Calculated properties

At the HSE06+D3(BJ) level, monoclinic Se (selenium) (C2/m) (P = 2 GPa) (remark: doubtful: the gap is so narrow that the bands may be crossed or inverted) shows a calculated direct band gap of 0.633 eV. As measured, Se (P3221) at ambient pressure has a smallest direct gap of 1.95 eV (at an unstated temperature).
At the HSE06 level, monoclinic In2SSeTe (Cm) shows a calculated direct band gap of 1.311 eV.
According to HISS, trigonal CoLaPoO$_6$ (P312) (+1.5% isotropic strain within the (0001) plane) has a calculated direct band gap of 3.811 eV.
According to HSE06, orthorhombic CsNO$_3$ (cesium nitrate) (Pmmn) (+2% biaxial strain parallel to (100), zero out-of-plane strain) has a calculated direct band gap of 5.218 eV.
According to HISS, orthorhombic CsPbBr3 (Pnma) has a calculated direct band gap of 4.156 eV.
According to HSE06, rhombohedral Zn$_4$Hg$_2$S$_5$Se (R3m) (+2% biaxial strain parallel to (0001), zero out-of-plane strain) has a calculated direct band gap of 1.495 eV, an E$_{strained}$ − E$_{unstrained}$ of 7.973 meV per atom and an average in-plane stress (tensile positive) of 2.732 GPa.
According to SCAN, 2H-SiC (P63mc) (+4.5% shear strain between [1-100] and [0001]) has a calculated direct band gap of 4.473 eV. Measurements on unstrained SiC (3C, F-43m) find a smallest direct gap of 6.0 eV (298 K).
At the r2SCAN+SOC level, orthorhombic Sr$_2$Ta$_2$O$_7$ (strontium pyrotantalate) (Cmcm) (P = 15 GPa) shows a calculated direct band gap of 3.255 eV. Experiment gives Sr2Ta2O7 (Cmcm) at ambient pressure a band gap of 4.6 eV (powder).